Simulation summary

Task: estimate the LAK result for I1 P2 Sr1 Ta1 (space group Ima2, orthorhombic).
Answer: density of states within about 0.2 eV of the Fermi level 0.236 states/eV per atom

Task: estimate the PBEsol+D3(BJ) result for ZnAuAlO4 (space group R3m).
Answer: density of states within about 0.2 eV of the Fermi level 0.309 states/eV per atom

Task: estimate the LDA result for S1 Se3 V1 W1 (space group P3m1, trigonal) (cell parameters taken from WMoSSe3).
Answer: net moment 0.10 μB per atom

Task: estimate the PBE result for Al2PCl (space group Pmn21).
Answer: mean electron mass 0.29 electron masses

Q: What does HSE06 give for Bi3As3Te4Se2 (space group P3m1) (remark: doubtful: the step to a band edge, which was taken from another method's bands, may not hold here)?
A: The theoretical smallest direct gap is 0.303 eV.

Q: What does RPBE give for orthorhombic strontium tin oxide (space group Pnma, orthorhombic)?
A: The mean electron mass is 0.41 electron masses.

Q: What does optB88-vdW give for C8 Co5 (space group F-43m, cubic)?
A: The net moment is 0.00 μB per atom.

Q: What does PW91 give for In (space group I4/mmm)?
A: The density of states within about 0.2 eV of the Fermi level is 0.464 states/eV per atom and the mean Fermi velocity is 14.24 10⁵ m/s.

Q: What does r²SCAN give for B1 lanthanum monoantimonide (at 2 gigapascals)?
A: The volume is 34.1 Å³ per atom.
In the lab, LaSb (Fm-3m) at ambient pressure shows a volume of 34.35 Å³/atom (diffraction).

Task: estimate the PW91 result for ordered In1.5Ga0.5O3 (space group R3, rhombohedral).
Answer: theoretical band gap 1.15 eV

Q: What does PBEsol give for OsRuAl4 (space group C2/m) (+2.4% shear strain between [010] and [100]) (remark: without LO-TO splitting)?
A: The top optical phonon is 460 cm⁻¹.

Q: What does PBEsol give for Al2 Co1 Ir1 (space group Fm-3m, cubic) (uniaxial [111] strain of -1%)?
A: The volume is 12.4 Å³ per atom.

Q: What does HSE06 give for a free-standing 2D crystal of S6 Sn2 Ti1?
A: The theoretical smallest direct gap is 1.858 eV.

Task: estimate the PBE result for TiSiO4 (titanium orthosilicate) (space group P-42_1m, tetragonal) (cell parameters taken from GeSiO4).
Answer: shear modulus (Hill average) 145.1 GPa, Young's modulus (Hill average) 373.2 GPa, elastic constant C11 361.0 GPa, elastic constant C12 248.1 GPa and elastic constant C13 204.7 GPa

Task: estimate the rev-vdW-DF2 result for B2 In1 N3 (space group Cmcm, orthorhombic) (at 4 gigapascals).
Answer: volume 10.4 Å³ per atom

Task: estimate the PBE+D3 result for ordered GaSe0.5S0.5 (space group P-6m2, hexagonal).
Answer: bulk modulus 36 GPa